DFT results

According to GGA-PBEsol, CsTiO6I (space group P312) (-2% biaxial strain in the (0001) plane) has an ε(0) of 10.1.
At the GGA-PBEsol level, NaLaRuH₆ (space group F4̄3m) (under +2.25% shear between [001] and [110]) shows an ε(0) of 12.3.
Experimentally, SrNb2O6 (P21/c) has a static permittivity of 20.1 (ceramic, at 6.5 GHz). According to GGA-PBEsol, strontium metaniobate (space group C2/m) has an ε(0) of 15.5.
At the r²SCAN level, cesium hexabromohafnate (space group P3̄m1) shows an ε(0) of 7.3.
According to GGA-PBEsol, SrSc2Se4 (space group Fd-3m) (on the lattice of SrLu2Se4) has an ε(0) of 22.2.
According to r2SCAN+D4, Al₄S₄TeSe (space group Imm2) has an ε(0) of 7.0.
At the r²SCAN level, PbLa₂SnO₆ (space group R3) shows an ε(0) of 22.4.
According to r2SCAN+D3(BJ)-ATM, LaBi₂O₄Br (space group P4/mmm) (uniaxial strain ε = +1.6% along [100]) has an ε(0) of 33.7.
According to PBEsol+D3(BJ), BaRaCaTeO₆ (space group F4̄3m) has an ε(0) of 17.1.
Experiment gives unstrained BaSiO3 (P212121) a static permittivity of 11.1 (polycrystal, 92.4% dense, Hakki-Coleman resonator). According to GGA-PBEsol, 9R perovskite barium metasilicate (uniaxial strain ε = -1.5% along [11̄00]) has an ε(0) of 18.0.
At the GGA-PBEsol level, B₅P₂As₂Sb (space group R3m) shows an ε(0) of 10.4.
At the GGA-PBEsol level, Ca₆SnO₈ (space group Fm3̄m) shows an ε(0) of 12.3.
At the GGA-PBEsol level, CsAcTeSe (space group R3m) shows an ε(0) of 12.1.
According to r²SCAN, Rb₂Li₂PbO₄ (space group C2/m) has an ε(0) of 11.0.
According to r²SCAN, Cs₃KPt₂H₄ (space group P4̄m2) (at the lattice parameters of KRb₃Pt₂H₄) has an ε(0) of 7.1.
According to GGA-PBEsol, KNa₂TlBr₃Cl (space group Pm) has an ε(0) of 9.3.
At the r²SCAN level, Li₂MgBr₂Cl₂ (space group Cmmm) shows an ε(0) of 13.1.
According to GGA-PBEsol, MgZn2Sc2O6 (space group R3m) (on the lattice of MgZn2In2O6) has an ε(0) of 20.2.
At the r²SCAN level, SrCoO6Br (space group P312) (-1% uniaxial strain along [0001]) shows an ε(0) of 10.0.
At the N12 level, Rb2LiGaF6 (space group Fm-3m) shows an ε(0) of 9.8.
According to GGA-PBEsol, Cd₃Be₃S₂Se₄ (space group P3m1) (remark: doubtful) has an ε(0) of 9.7.
At the GGA-PBEsol level, Al4Ga2Sb5As (space group R3) (remark: doubtful) shows an ε(0) of 14.2.
According to r2SCAN+D4, bismuth tetroxide (space group C2/c) has an ε(0) of 26.4.
According to r²SCAN, K₂GaScO₄ (space group P2/m) has an ε(0) of 14.7.